Computed values

- SrTeO3 (R3c, rhombohedral): r²SCAN V/N 17 Å³ per atom; vs measured: SrTeO3 (C2): volume = 17.89 Å³/atom (295 K, diffraction)
- TaMoSe3Cl (P3m1, trigonal): r2SCAN+D4 DOS effective mass of electrons m_de 2.25 m0, minimum energy separation to the next conduction band for states near the CBM 1.06 eV, electron effective mass in the lightest direction 0.56 m0, energy of the next band above the CBM at the same k-point, relative to the CBM 1.10 eV, hole density-of-states effective mass 2.45 m0, minimum splitting between the top two valence bands near the VBM 0.89 eV
- RbNaO (P4/nmm, tetragonal): HSE theoretical minimum direct band gap 3.94 eV
- PbCdP2Se6 (P21, monoclinic): r2SCANh theoretical bandgap energy 2.4 eV
- Tl2AgCuS2 (Pccm, orthorhombic): r2SCAN, of the electrons alone, at long wavelengths refractive index 3.501, birefringence 0.540
- 3R-MoS2 (R3m, rhombohedral): r2SCAN+D4, averaged at 300 K average hole effective mass 0.76 m0; vs measured: MoS2 (2H, P63/mmc): hole mass = 0.8 m_e (in the basal plane, 20 K, ARPES)
- Cs4CdP2 (R-3m, rhombohedral): r2SCAN+rVV10 mean sound velocity (Debye average) 1.36 km/s, highest acoustic velocity v_max over all propagation directions 2.89 km/s, minimum acoustic velocity v_min over all propagation directions 0.93 km/s, characteristic acoustic impedance of the polycrystalline material 9.2 MRayl, amorphous limit of the lattice thermal conductivity at 300 K from the Cahill model 0.22 W/(m·K)
- LiSr2ReO6 (R-3, rhombohedral): r2SCAN with independent particles and HSE06's gap, at 589 nm double refraction at 589 nm (if that is longer than the direct-gap wavelength) 0.000, refractive index at 589 nm (for photon energies below the direct gap) 2.34
- TaO(PO4) (Pnma, orthorhombic): r2SCAN with independent particles and HSE06's gap, at long wavelengths independent-particle birefringence Δn in the long-wavelength limit 0.051, independent-particle refractive index in the long-wavelength limit 1.79
- AgGaS2 (C222, orthorhombic), temperature: 300: r²SCAN LTC in the direction of easiest heat flow at 300 K from the phonon Boltzmann equation at the r2SCAN level 1.11 W/(m·K), κ_lat along the lowest-conductivity axis (T = 300 K, BTE, r²SCAN) 0.70 W/(m·K), κ_L anisotropy (max/min) at 300 K from the r²SCAN phonon BTE 1.58, lattice contribution to the thermal conductivity at 300 K (directional average, single isotope per element, r2SCAN + BTE) 0.89 W/(m·K), mean phonon Γ/ω (r2SCAN, 300 K) 3.4 %, wave-like tunneling fraction of the lattice thermal conductivity at 300 K calculated with r2SCAN 18 %
- SrCaTl (Pnma, orthorhombic), wavelength: 300, thickness: 10: PBEsol, from the optical spectrum Drude plasma frequency 1.83 eV
- zinc-blende CdTe, temperature: 300, bands: hse06, carriers: electrons, doping: 19: AMSET (r2SCAN's bands fitted to HSE06's, with spin-orbit coupling) AMSET-calculated electron mobility μ_e at 300 K 625 cm²/Vs, μ_e (AMSET, 300 K, second-best axis) 625 cm²/Vs, POP share of the total electron scattering rate at 300 K (pure crystal) 98 %, polar optical phonon scattering rate of electrons in the pure crystal at 300 K 27.2 per ps, electron mobility at n = 10¹⁹ cm⁻³ and 300 K (AMSET) 600 cm²/Vs, σ (AMSET, n_e = 10¹⁹ cm⁻³, T = 300 K) 961 S/cm; vs measured: electron mobility = 1050 cm²/(V s) (300 K, undoped)
- MgCd(SCN)4 (Pc, monoclinic): DD-r2SCANH with spin-orbit coupling theoretical bandgap energy 7.0 eV
- Cs2RbAg3Sb2 (R-3m, rhombohedral): r²SCAN V/N 37 Å³ per atom
- SrPd3Zn2 (P-3m1, trigonal): r²SCAN formation enthalpy -0.6 eV/atom
- TlIF6 (R-3): r2SCAN+rVV10 magnetic moment 0.0 Bohr magnetons per atom
- Cs4NaHf3H2F19 (P21/m, monoclinic): r²SCAN magnetic moment 0.0 Bohr magnetons per atom
- cubic perovskite KBiO3: r²SCAN rms group velocity of electrons at the Fermi energy 2.74 10⁵ m/s
- ruthenarsenite (RuAs): GGA-PBEsol formation enthalpy -0.3 eV/atom
- LiTl3Bi (I4mm, tetragonal): r2SCAN+rVV10 width of the energy window where the principal components of Re ε differ in sign 0.00 eV, chroma 0.00, perceptual lightness L* 89, a* (+ red, − green) 0.00, b* color value (+ yellow, − blue) 0.00, minimum plasma energy over polarizations 4.40 eV
- Rb2HgTe2 (Cmc21): r2SCAN+rVV10 ε(0) 13
- KTlSe (Pnma, orthorhombic): G₀W₀@r2SCAN (with r2SCAN's spin-orbit coupling added) theoretical direct bandgap E_g,dir (G0W0 with SOC) 1.31 eV, theoretical difference between the direct and fundamental band gaps (G0W0+SOC) 0.23 eV
- Li6ZnSi3 (P-6m2, hexagonal): r2SCAN+rVV10 V/N 16 Å³ per atom
- YBi2O3Cl3 (P21/m, monoclinic): r2SCAN+D4 ε(0) 24
- NaLaSnSe4 (Pmc21, orthorhombic): HSE theoretical minimum direct band gap 0.68 eV
- ThSnTe4 (Cmc21, orthorhombic): HSE theoretical minimum direct band gap 1.13 eV
- PbLaTe2I (Pmm2, orthorhombic): HSE06+D3 magnetic moment 0.0 Bohr magnetons per atom
- LaAu2Si2 (I4/mmm, tetragonal): r²SCAN mass density 9.98 g/cm3, energy above the convex hull of competing phases -33 meV atom⁻¹, cohesive energy (E_coh) 4.72 eV/atom, density of states at the Fermi energy 0.26 per eV per atom
- ScPdZn (Cmcm, orthorhombic): r²SCAN 300 K resistivity of 8-nm-wide square nanowires calculated with the r²SCAN functional 23.1 micro-ohm cm
- SrPbTi2O6 (I4mm): r²SCAN electron effective mass 0.77 m0
- chalcopyrite AgAlS2: r²SCAN mass density 3.89 g/cm3, energy above the convex hull of competing phases -79 meV atom⁻¹, cohesive energy (E_coh) 4.01 eV/atom; vs measured: density = 3.94 g/cm³ (chalcopyrite)
- Ra2PbF6 (Fmm2, orthorhombic): r²SCAN formation enthalpy -3.6 eV/atom